DFT results

crystal; space group; system; method; remark; result; measured
CdZn2Ge3As6; C2; -; PET-MAD-S 1.6 (machine-learned potential); -; bulk modulus 63 GPa; -
Y2CSe; P63/mmc; -; DFT-PBEsol; -; "stiffness matrix element C33 215.0 GPa; stiffness matrix element C44 75.39 GPa; VRH Poisson's ratio 0.221; longitudinal sound speed in the polycrystalline material 5.954 km/s; speed of sound (shear waves, polycrystal) 3.562 km/s; θ_D^el 434.7 K"; -
KAuC2; P42/mmc; -1.2% biaxial strain in the (001) plane; r²SCAN+rVV10; -; calculated lowest direct band-gap energy E_dir 2.008 eV; -
RhMoTa6; Cmmm; -; DFT-PBEsol; -; bulk modulus 230 GPa; -
nitrogen; Immm; -; r²SCAN+D3(BJ); -; calculated lowest direct band-gap energy E_dir 7.916 eV; N2 (Pa-3): optical gap 8.5 eV (film, 6 K, VUV absorption)
V2Cu4RbCsS8; Pm; -; DFT-PBEsol; doubtful; CBM effective mass 3.40 mₑ; -
NiIrMo2; P4/mmm; -; DFT-PBEsol; -; θ_D^el 458.0 K; -
CuRu5MoW; Amm2; on the lattice of WMoRu5Ag; DFT-PBEsol; -; electrical resistivity at 300 K 33.6 uOhm cm; -